DFT results

We ran HSE06+D3(BJ) on alpha-B [#166] and found that its calculated band gap is 2.11 eV. When B (phase not stated) is measured, the band gap is 1.55 eV (298 K).

We ran LDA on HfZrTiN3 [P3m1] (+0.8% biaxial strain in the (0001) plane) and found that its calculated band gap is 0.00 eV.

We ran r2SCAN on Mg2HfNbO6 [#123] and found that its calculated band gap is 0.00 eV.

We ran r2SCAN+D3(BJ) on ordered GaTe0.5Se0.5 [#164] (+1.2% biaxial strain parallel to (0001)) and found that its calculated band gap is 0.44 eV. As measured, GaTe0.5Se0.5 (alloy, monoclinic, C2/m) has a band gap of 1.8 eV (nanostructure, photoluminescence).

We ran r2SCAN+D3(BJ) on Hg6S3SeTe2 [P3m1] (on the lattice of Cd6S3SeTe2) and found that its calculated band gap is 0.00 eV.

We ran PBE+D3(BJ) on HfZrTiTe6 [#156] (-1.5% biaxial strain parallel to (0001)) and found that its calculated band gap is 0.00 eV.

When ordered Sn0.75Ge0.25O [#8] is calculated with LDA, the calculated band gap is 1.33 eV.

When RuSe2 [#205] is calculated with LDA (remark: doubtful: the gap is so narrow that the bands may be crossed or inverted), the calculated band gap is 0.05 eV. Experimentally, RuSe2 (Pa-3) has a band gap of 0.76 eV (single crystal, optical absorption).

When GeSi11 [Cm] (-1.6% biaxial strain in the (001) plane) is calculated with PBEsol (remark: doubtful: the gap is so narrow that the bands may be crossed or inverted), the calculated band gap is 0.09 eV.

We ran r2SCAN on Fe2SbTe [#187] (-1.6% uniaxial deformation along [0001]) and found that its calculated band gap is 0.00 eV.

We ran AM05 on cristobalite-type BPO4 and found that its calculated band gap is 7.46 eV.

We ran PBE0@PBE on Ga2AlPAs2 [#44] and found that its calculated band gap is 2.43 eV.

When MgAl2SnO6 [#164] (-2% biaxial strain parallel to (0001)) is calculated with HSE06, the calculated band gap is 1.49 eV.

We ran LDA on Pb2Si3C2Ge3 [#160] and found that its calculated band gap is 0.00 eV.

We ran GFN1-xTB (tight binding) on Ti3SiO8 [#12] (+1.6% biaxial strain parallel to (001)) and found that its calculated band gap is 1.42 eV.

We ran mBJ on Ga3PAs2 [#119] and found that its calculated band gap is 1.65 eV.

We ran PBE+SOC on a nanosheet of NbW2S3Se3 and found that its calculated band gap is 0.00 eV.

When In2Ga2As3Sb [#6] (+1% biaxial strain parallel to (001)) is calculated with PBEsol, the calculated band gap is 0.00 eV.

When ZrCuPb [#194] is calculated with rev-vdW-DF2, the calculated band gap is 0.00 eV.

We ran HSE03 on KLaZrTiO6 [#82] (+3% biaxial strain parallel to (001)) and found that its calculated band gap is 3.60 eV.

When a nanosheet of WS2 (uniaxially strained by -0.5% along a shortest lattice vector) is calculated with PBE, the calculated band gap is 1.88 eV.

When Lu2ZnS4 [#227] (same cell size and shape as Lu2CdS4) is calculated with HSE06@PBE, the calculated band gap is 1.82 eV. When unstrained Lu2ZnS4 (olivine type, Pnma) is measured, the band gap is 3.7 eV.

We ran r2SCAN on ordered W0.5Mo0.5O3 [#103] (under biaxial strain of -1.5% in the (100) plane, other dimensions fixed) and found that its calculated band gap is 1.23 eV.

We ran r2SCAN on LuSi2NbO8 [#119] and found that its calculated band gap is 3.28 eV.

When AuCd3 [Pm-3m] (-0.8% biaxial strain in the (001) plane) is calculated with LDA, the calculated band gap is 0.00 eV.

When alpha-Si3N4 (uniaxially strained by -3% along [1-100], zero transverse strain) is calculated with PBEsol, the calculated band gap is 4.68 eV. In experiments on unstrained Si3N4 (P31c), the optical gap is 5.6 eV (powder, diffuse reflectance edge).

When SnF2 [P41212] (+0.8% uniaxial strain along [100]) is calculated with HSE06, the calculated band gap is 4.28 eV.

We ran PBE on a nanosheet of Ga3Te2Se (both in-plane lattice constants changed by +1.5%) and found that its calculated band gap is 1.37 eV.

We ran HSE06@PBE on hexagonal ZnSe (+0.75% biaxial strain parallel to (0001)) and found that its calculated band gap is 2.39 eV. As measured, unstrained ZnSe (wurtzite, P63mc) has a band gap of 2.8 eV (0 K, direct).

We ran AM05 on ordered Ga0.5Al0.5Sb [#160] (+1% biaxial strain parallel to (0001)) (remark: doubtful: the gap is so narrow that the bands may be crossed or inverted) and found that its calculated band gap is 0.11 eV.

We ran rSCAN on RhCo2 [#12] and found that its calculated band gap is 0.00 eV.

When Zn2CdHgS4 [#111] (same cell size and shape as Zn2CdHgSe4) is calculated with PBEsol, the calculated band gap is 0.36 eV.